compound  space group  case  method  remark  work function [eV]  experiment
Zr2VTe4  C2/m  (110) surface, 11.2 Å film  HSE06  doubtful: this k-mesh is coarse for a metal  4.45  -
(11-20) UPt surface  R-3m, no. 166  5.7 Å film  PBEsol  -  3.66  -
(110) RbUAuTe₃ surface  Cmcm, no. 63  12.5 Å film  LDA  -  4.28  -
In2SSeTe  -  neutral Se-on-Te antisite in a sheet, 35-atom cell  LDA  doubtful  5.44  -
(010) UCoGe surface  Pnma, no. 62  4.3 Å film  PBEsol+SOC  -  4.31  -
(100) Nb₃Al₂ surface  P4/mbm, no. 127  13.9 Å film  PBEsol  -  4.29  -
TiS2  -  Bi substituting for Ti in a sheet, 1 in 12  TASK  -  6.36  -
(110) MnPd₃Al₄ surface  P4/mmm, no. 123  8.4 Å film  r2SCAN  -  4.75  -
HfNiGe2  Pmn21  (100) surface, 7.8 Å film  PBEsol  -  4.25  -
(10-10) ZrCu₂Sn surface  P6₃/mmc, no. 194  3.7 Å film  HSE06  -  3.72  -
(110) Rb₄Hg₂O surface  C2/m, no. 12  4.1 Å film  HSE06  -  2.17  -
(001) Au₅Ag₆Cu surface  Immm, no. 71  6.0 Å film  PBEsol  -  4.75  -
(11-20) SrAuBi surface  P6₃mc, no. 186  12.1 Å film  LDA  -  3.44  -
(001) Ag₄Cu₃ surface  C2/m, no. 12  15.1 Å film  HISS  -  4.05  -
(110) Nb₈Pt surface  I4/mmm, no. 139  13.7 Å film  HSEsol  -  4.62  -
(110) aluminum surface  I4/mmm, no. 139  10.0 Å film  PBEsol  -  4.35  Al (fcc, Fm-3m): work function 4.28 eV ((110) face)